Calculated properties

Task: estimate the r2SCAN+D3(BJ) result for a freestanding sheet of monoclinic ZrSnS<sub>4</sub> [P2/m] (1L).
Answer: cleavage energy E<sub>cl</sub> 0.30 J m⁻²

Task: estimate the LDA result for a neutral N monovacancy in cubic Ge<sub>3</sub>N<sub>4</sub> [I-43d] (supercell of 28 atoms, under nitrogen-rich conditions) (remark: doubtful: it includes the strain energy of another functional's geometry).
Answer: E<sub>f</sub> 3.33 eV

Task: estimate the r²SCAN result for the (11-20) surface plane of hexagonal ZrWN<sub>2</sub> [P-6m2] (t<sub>film</sub> = 5.5 Å).
Answer: vacuum work function 3.12 eV

Q: What does SevenNet-0 (machine-learned potential) give for a sheet of LaLuTe6 (remark: doubtful: the cell and its end members may not have kept one structure)?
A: The mixing enthalpy ΔH<sub>mix</sub> with respect to LaTe<sub>3</sub> and LuTe<sub>3</sub> in the same 2D structure is 4.739 meV atom⁻¹.

Task: estimate the rev-vdW-DF2 result for the (100) surface of matlockite-type BaFCl [P4/nmm] (4.4 Å film).
Answer: ionisation energy 7.56 eV

Task: estimate the r²SCAN result for a neutral Pt vacancy in Li2PtH4 [I4/mmm] (28-atom cell, from the pure elements).
Answer: E<sub>f</sub> 3.03 eV

Task: estimate the PBE result for a sheet of InTe.
Answer: unit-cell parameter a 4.362 Å, average distance from each atom to its closest neighbor 2.844 Å, z<sub>max</sub> − z<sub>min</sub> of the atomic positions 5.586 Å and mean Te–neighbor distance (3 nearest neighbors) 2.875 Å

Task: estimate the LDA result for hexagonal Al<sub>2</sub>B<sub>2</sub>PN<sub>3</sub> [P-6m2] (remark: doubtful: it includes the strain energy of another functional's geometry).
Answer: AlBN<sub>2</sub>–AlBP<sub>2</sub> mixing energy (P-6m2 endmembers as reference) 1115 meV atom⁻¹

Task: estimate the SevenNet-0 (machine-learned potential) result for the (100) surface plane of monoclinic Li<sub>4</sub>Mg [C2/m] (t<sub>film</sub> = 6.8 Å).
Answer: surface energy γ 0.37 J m⁻²

Task: estimate the PBE result for a neutral Pb-on-Si antisite defect in orthorhombic SnPb<sub>2</sub>SiGe<sub>4</sub> [Amm2] (32-atom simulation cell, with respect to the elemental phases).
Answer: E<sub>f</sub> 0.00 eV

Q: What does PBE give for the (010) surface plane of orthorhombic HfVSi<sub>4</sub> [Amm2] (t<sub>film</sub> = 3.6 Å)?
A: The average distance from each atom to its closest neighbor is 2.453 Å, the slab thickness between the outermost nuclei is 3.297 Å and the shortest interatomic contact is 2.369 Å.

Q: What does PBE0@PBE give for a freestanding sheet of Bi<sub>2</sub>Sb<sub>2</sub>SeTe<sub>5</sub> (remark: doubtful)?
A: The ionisation energy is 5.71 eV.

Task: estimate the PBEsol result for a Mn atom occupying a Zn lattice site in orthorhombic MgZn<sub>2</sub>O<sub>3</sub> [Imm2] (dopant: Mn, 25%) (remark: doubtful).
Answer: calculated maximum bandgap in the neighbourhood of the Fermi energy 0.737 eV
In the lab, MgZn2O3 (alloy, P63mc) shows a band gap of 3.99 eV (film, optical transmission).

Task: estimate the PBE result for the (100) surface plane of α-cristobalite GeO<sub>2</sub> [P4<sub>1</sub>2<sub>1</sub>2] (t<sub>film</sub> = 9.9 Å).
Answer: electron affinity χ 4.95 eV

Task: estimate the LDA result for the (010) surface of TaAl [Cmmm] (6.3 Å film) (remark: doubtful: it includes the strain energy of another functional's geometry).
Answer: surface energy γ 2.33 J m⁻²

Task: estimate the PBE+D3(BJ) result for N substituting for Se in ZrSeTe [P-3m1] (1 in 8).
Answer: unit-cell parameter a 3.785 Å, length of lattice vector c 12.60 Å, average bond length at the dopant site (3 nearest neighbors) 2.071 Å and relative change in volume per atom -1.627 %